First-principles data

Calculations on a thin (001)-oriented layer of KI (≈10 Å thick, K → Rb substitution at the outermost K sites) with PBEsol yield a CBM depth below vacuum of 1.48 eV.

Experimentally, TiO2 (P42/mnm) has an ionisation energy of 7.36 eV (single crystal, (001) face, photoelectron spectroscopy). With PBEsol, we obtain for TiO₂-II(001) surface (No. 60) (9.8 Å slab) a VBM depth below vacuum of 7.02 eV.

Calculations on Ti₂N₂O (No. 36) with PBEsol yield a calculated Eg of 2.10 eV.

With PBE+D3(BJ), we obtain for a two-dimensional (2D) nanosheet of V₂CO₂ (No. 119) (3 ML) a magnetization M of 0.15 μB/atom.

Calculations on the point defect Bi_Se in ordered Hf₀.₅Zr₀.₅S₁.₅Se₀.₅ (No. 156) (sublattice concentration 1/4) with PBE+D3(BJ) yield a substitution energy of 2.40 eV.

With HSE06, we obtain for Sb2SeSTe (P2/m) (remark: doubtful: it includes the strain energy of another functional's geometry) an energy relative to the composition-weighted average of Sb₂Se₂Te and Sb₂S₂Te in their R3̄m forms of 0.392 meV atom⁻¹.

Calculations on scheelite LaNbO₄(001) surface (8.8 Å slab) with rev-vdW-DF2 yield a VBM depth below vacuum of 7.00 eV.

With LDA, we obtain for a two-dimensional (2D) nanosheet of TiSnSSe₃ (No. 6) (2 ML) a cleavage energy Ecl of 0.30 J/m2.

In the lab, RuP2 (Pnnm) shows an optical gap of 0.8 eV (single crystal, 298 K, contains 0.85 wt% Sn from flux, optical absorption edge). With HSE03, we obtain for marcasite-type RuP₂ a calculated Eg of 0.91 eV.

Calculations on AlZr₂NbO₈ (No. 82) with HSE06@PBE yield a calculated Eg of 4.96 eV.

With PBEsol, we obtain for the (110) surface of CuSe (F-43m) (7.6 Å film) an E_vac − EF of 5.57 eV.

Calculations on ordered Ga₀.₅In₀.₅P₀.₅Sb₀.₅(112̄0) surface (No. 160) (6.4 Å slab) with PBEsol yield a VBM depth below vacuum of 4.90 eV.